DFT results

At the HSE06@PBE level, K2Pb2Se5 (space group C2/c) shows a computed minimum direct energy gap of 1.826 eV.
According to DFT-PBE, Cd$_{4}$CBr$_{4}$ (space group I4/mmm, No. 139) (on the lattice of Cd4CCl4) (remark: doubtful: the gap is so narrow that the bands may be crossed or inverted) has a computed minimum direct energy gap of 0.726 eV.
According to revPBE, ZnSiN2 (space group P3m1) has a computed minimum direct energy gap of 0.654 eV.
At the DFT-r2SCAN level, dipotassium monofluorophosphate (space group Pnma, No. 62) (+2.4% uniaxial strain along [100], other dimensions held) shows a computed minimum direct energy gap of 5.237 eV.
At the DFT-PBE level, CuInSn$_{2}$P$_{4}$ (space group I-4, No. 82) (+1.2% shear strain between [100] and [001]) shows a computed minimum direct energy gap of 0.233 eV.
At the DFT-PBEsol level, SiGe (space group P3m1, No. 156) shows a computed minimum direct energy gap of 0.512 eV.
At the optB88-vdW level, YInAlN$_{3}$ (space group Imm2, No. 44) (at 16 GPa) shows a computed minimum direct energy gap of 1.779 eV.
At the GW (G0W0@PBE) level, zinc-blende cadmium(II) selenide (space group F-43m, No. 216) shows a computed minimum direct energy gap of 1.421 eV. Experimentally, it has a band gap of 1.7 eV (zincblende, 300 K).
According to PBE0, ScAlN2 (space group P3m1) (at 20 GPa) has a computed minimum direct energy gap of 4.292 eV.
At the DFT-PBE level, Li$_{2}$TaNbO$_{6}$ (space group R-3, No. 148) shows a computed minimum direct energy gap of 2.966 eV.
According to DFT-PBEsol, tetragonal hafnium dioxide (-3.6% biaxial strain in the (100) plane) (remark: doubtful) has a computed minimum direct energy gap of 4.375 eV. When unstrained HfO2 (monoclinic, P21/c) is measured, the smallest direct gap is 5.61 eV (powder, 300 K, diffuse reflectance).
According to HSE06@PBE, SnSi$_{5}$ (space group Imm2, No. 44) has a computed minimum direct energy gap of 1.138 eV.
At the PBEsol+D3 level, Ga$_{3}$AlP$_{2}$Sb$_{2}$ (space group Amm2, No. 38) shows a computed minimum direct energy gap of 0.272 eV.
According to HSE06@PBE, Si$_{2}$As$_{3}$PO$_{14}$ (space group P1, No. 1) (+2% biaxial strain in the (001) plane, other dimensions held) has a computed minimum direct energy gap of 4.325 eV.
At the DFT-PBE level, ellisite (Tl$_{3}$AsS$_{3}$) (space group R3m, No. 160) shows a computed minimum direct energy gap of 1.127 eV.
According to r2SCAN+D3(BJ), Bi2O3 (space group Fd-3m) (+1% biaxial strain in the (111) plane) has a computed minimum direct energy gap of 3.039 eV. Experiment gives unstrained Bi2O3 (β, tetragonal, P-421c) a band gap of 2.58 eV.
At the HSEsol level, Y2ScIn3N6 (space group C2) shows a computed minimum direct energy gap of 2.340 eV.
According to HSE06@PBE, MgZnSe$_{2}$ (space group R-3m, No. 166) has a computed minimum direct energy gap of 1.462 eV.
According to DFT-PBE, SrPbTi$_{2}$O$_{6}$ (space group Pmm2, No. 25) (+2.4% biaxial strain in the (100) plane) has a computed minimum direct energy gap of 2.103 eV.
According to GW (G0W0@LDA), K2PdC2 (space group P-3m1) has a computed minimum direct energy gap of 2.004 eV. In the lab, it shows a smallest direct gap of 2.55 eV (powder, diffuse reflectance).
At the DFT-r2SCAN level, YGa$_{4}$N$_{5}$ (space group Immm, No. 71) shows a computed minimum direct energy gap of 0.931 eV.
At the DFT-HSE06 level, O3-NaCoO2 (space group R-3m) shows a computed minimum direct energy gap of 4.220 eV.
At the GW (G0W0@PBE) level, ScTaO4 (space group P-4m2) (on the lattice of YTaO4) shows a computed minimum direct energy gap of 3.903 eV.
According to DFT-PBEsol, CuPt-ordered AlGaAs2 (space group R3m) has a computed minimum direct energy gap of 0.814 eV.
According to DFT-r2SCAN, MgCdZn$_{2}$O$_{4}$ (space group P3m1, No. 156) (-1.5% biaxial strain in the (0001) plane) has a computed minimum direct energy gap of 0.752 eV.
At the PBE+U level, LiTaF$_{3}$ (space group R-3, No. 148) (on the lattice of LiVF3) shows a computed minimum direct energy gap of 0.294 eV.
According to DFT-PBEsol, Pb$_{3}$ZrSn$_{2}$O$_{9}$ (space group P4mm, No. 99) has a computed minimum direct energy gap of 2.563 eV.
According to optB86b-vdW, LiScS2 (space group P3m1) (+1.5% biaxial strain in the (0001) plane) has a computed minimum direct energy gap of 1.657 eV.
At the DFT (LDA) level, SrBiO2Cl (space group Cmcm) shows a computed minimum direct energy gap of 3.547 eV. Experiment gives SrBiO2Cl (Cmcm) a band gap of 3.5 eV (powder).
According to PBE+D3(BJ), Na$_{3}$AsSe$_{4}$ (space group P-42$_{1}$c, No. 114) (+2.25% biaxial strain in the (001) plane) has a computed minimum direct energy gap of 0.534 eV.
At the DFT-HSE06 level, Ca2ScVO6 (space group I4/m) (-1% biaxial strain in the (001) plane) shows a computed minimum direct energy gap of 3.008 eV.
According to DFT-HSE06, tetragonal lead titanium oxide (+3% uniaxial strain along [001]) has a computed minimum direct energy gap of 3.990 eV.